DFT results

[hybrid DFT (HSE06)] Cd2SnS3 (Immm): volume = 21.7 Å³ per atom
[r2SCAN+SOC] Ta2NbC3 (P4/nmm): volume = 11.2 Å³ per atom
[DFT (r2SCAN)] rhombohedral Al2B5N6P (R3m): volume = 8.0 Å³ per atom
[hybrid DFT (HSE06)] Ag4Ge2TeS5 (Cm): volume = 24.1 Å³ per atom
[DFT-PBEsol] hexagonal Zn2SbTe (P-6m2): volume = 22.3 Å³ per atom
[DFT (LDA)] orthorhombic Y2AgSn (Amm2): volume = 24.6 Å³ per atom
[DFT (r2SCAN)] Cd2Pb2PSb3 (C2): volume = 34.0 Å³ per atom
[PET-OMat-S (machine-learned potential)] orthorhombic Ni9Fe2Sn (Immm): volume = 11.7 Å³ per atom
[DFT (r2SCAN)] Ag2In2SeSTe2 (P1): volume = 29.9 Å³ per atom
[DFT (r2SCAN)] rhombohedral AlB4N3P2 (R3m), -2% (0001) biaxial strain: volume = 8.8 Å³ per atom
[bond-order (force field)] zinc-blende CdSe (F-43m): volume = 27.6 Å³ per atom [expt.: CdSe (P63mc): volume 28.05 Å³/atom (diffraction)]
[EAM (force field)] orthorhombic PtPd2 (Cmcm), -4.5% strain applied along the [001] axis: volume = 14.6 Å³ per atom
[DFT (r2SCAN)] Mg2LaYZn4In2 (C222): volume = 21.6 Å³ per atom
[DFT-PBEsol] triclinic Mg2Au4SeS7 (P1): volume = 19.2 Å³ per atom
[r2SCAN+D3(BJ)] Sc3CuGa5 (P-62m): volume = 16.7 Å³ per atom
[DFT-PBEsol] tetragonal Pb2SnSiAs4 (I-4) (remark: doubtful: it relaxed to a cell whose proportions differ from the given one's by over 8%): volume = 26.2 Å³ per atom
[hybrid DFT (HSE06)] rhombohedral Pb2Cd3S3Te2 (R3m): volume = 32.8 Å³ per atom
[TM] Ag3SO4F (P-43m), -1% uniaxial strain along [110]: volume = 13.6 Å³ per atom
[vdW-DF3-opt2] tetragonal BSi2As (I-42d), under 4.5 GPa pressure: volume = 15.8 Å³ per atom
[OFR2] orthorhombic Mo6B3C (Amm2), -1.5% (001) biaxial strain: volume = 11.1 Å³ per atom
[DFT-PBEsol] rhombohedral FrKI2 (R-3m), -3% (0001) biaxial strain: volume = 49.1 Å³ per atom
[DFT (LDA)] HfZr4MoN6 (P3m1): volume = 11.2 Å³ per atom
[SG4] trigonal ordered Cs0.5Li2.5Bi (P3m1): volume = 27.8 Å³ per atom
[DFT (r2SCAN)] trigonal Al6PAs2Sb3 (P3m1), -1.5% (0001) biaxial strain: volume = 25.1 Å³ per atom
[DFT (r2SCAN)] rhombohedral CoZnSn2O6 (R3): volume = 11.4 Å³ per atom
[PET-OMAD-S (machine-learned potential)] cubic RuRhAl2 (Fm-3m): volume = 13.1 Å³ per atom
[mBEEF] CaCuAl (I4/mmm): volume = 21.9 Å³ per atom
[DFT (r2SCAN)] cubic La2InCu (Fm-3m): volume = 28.4 Å³ per atom
[rVV10] trigonal GeSi10C (P3m1): volume = 19.3 Å³ per atom
[DFT-PBEsol] trigonal Sc3In2YN6 (P-3m1): volume = 12.1 Å³ per atom
[HSE06+D3] monoclinic TlCl2Br (Cm), under 4.5 GPa pressure: volume = 25.0 Å³ per atom
[DFT-PBEsol] TaPdGe (P-62m): volume = 15.5 Å³ per atom